DFT results

Crystal & Space group & System & observed & Functional & Remark & Result \\
\hline
monoclinic Mg3AsCl3 & Pm & - & - & r²SCAN & - & bulk modulus 19 GPa \\
Sr3CaO4 & Cmmm & - & - & WC & - & volume 16.1 Å³/atom \\
alpha-nitrogen & Pa-3 & at 2 GPa & N2 (Pa-3): optical gap = 8.5 eV (film, 6 K, VUV absorption) & mTASK & doubtful: the result may owe much to the strain of another method's geometry & calculated band gap 9.38 eV \\
KSbSeTe & R3m & - & - & PET-MAD-S 1.6 (machine-learned potential) & - & bulk modulus 29 GPa \\
rhombohedral ordered Sn0.6Si0.4 & R3m & - & - & r2SCAN+rVV10 & doubtful: it includes the strain energy of another functional's geometry & formation energy 0.14 eV/atom \\
In2AlSb3 & I4/mmm & - & - & revTPSS & - & density of states within about 0.2 eV of the Fermi level 0.585 states/eV per atom \\
D1a WNi4 & - & - & - & PBEsol+DMFT & - & calculated band gap 0.00 eV \\
orthorhombic Ir4AgCu & Amm2 & -2.4% uniaxial strain along [010] & - & MACE-MPA-0 (machine-learned potential) & - & energy relative to the unstrained cell 5.348 meV/atom; uniaxial stress, positive in tension -5.254 GPa \\